Calculated properties

Task: estimate the MACE-MPA-0 (machine-learned potential) result for dhcp Al (P63/mmc).
Answer: volume 16.5 Å³ per atom
Experiment gives Al (Fm-3m) a volume of 16.60 Å³/atom (diffraction).